Computed values

CaZn2N2 in P-3m1, #164 by HSE06 hybrid DFT -> calculated E_gap 1.87 eV [expt.: band gap = 1.9 eV (crystalline CaZn2N2, powder, 300 K, optical absorption)]
La4Mg3FeNi16 in P-43m, #215 by r2SCAN meta-GGA -> atomic volume 14.6 A^3/atom
Y2NHCl2 in Ibam, #72 by DFT (PBE) -> volumetric mass density 4.21 g cm⁻³, ΔE vs. competing phases 43 meV per atom, crystal binding energy relative to isolated atoms 4.86 eV atom⁻¹
Sr2EuPbO in P4/mmm, #123 by r²SCAN+rVV10 -> volumetric mass density 6.88 g cm⁻³, ΔE vs. competing phases 21 meV per atom, crystal binding energy relative to isolated atoms 4.14 eV atom⁻¹, DOS(EF) 0.04 per eV per atom
YCu5S4 in C2/c, #15 by DFT (PBE) -> volumetric mass density 5.17 g cm⁻³, ΔE vs. competing phases 20 meV per atom, crystal binding energy relative to isolated atoms 4.03 eV atom⁻¹
MnFeO3 in R3, #146 by r2SCAN meta-GGA -> calculated minimum vertical gap between the valence and conduction bands 0.14 eV
CaCrO4 in I41/amd, #141 by r2SCAN meta-GGA -> volumetric mass density 3.17 g cm⁻³, ΔE vs. competing phases -173 meV per atom, crystal binding energy relative to isolated atoms 5.35 eV atom⁻¹ [expt.: density = 3.142 g/cm³ (chromatite, X-ray density from cell)]
BiAl(BO3)2 in C2 by HSE06 hybrid DFT -> atomic volume 14.3 A^3/atom
Cs3FeCl4F2 in P4/mmm, #123 by r²SCAN+U+rVV10 -> atomic volume 26.7 A^3/atom
Na2PdBr6 in P-31m, #162 by r²SCAN+rVV10 -> calculated E_gap 0.78 eV
BaCaMo2O8 in P-3m1 by DD-r²SCANH with spin-orbit coupling -> calculated E_gap 8.07 eV
Li3CrF6 in C2/m, #12 by r²SCAN+U -> magnetization M 0.30 Bohr magnetons per atom